crystal & symmetry & system & method & atomic volume [Å³ per atom] & observed \\
\hline
alpha-tantalum hemicarbide & - & -0.5% biaxial strain parallel to (0001) & PBEsol & 13.5 & unstrained Ta2C (P-3m1): volume 13.77 Å³/atom (293 K, diffraction) \\
monoclinic GeSi$_{5}$ & Cm, no. 8 & +1.2% biaxial strain parallel to (001) & r2SCAN & 22.4 & - \\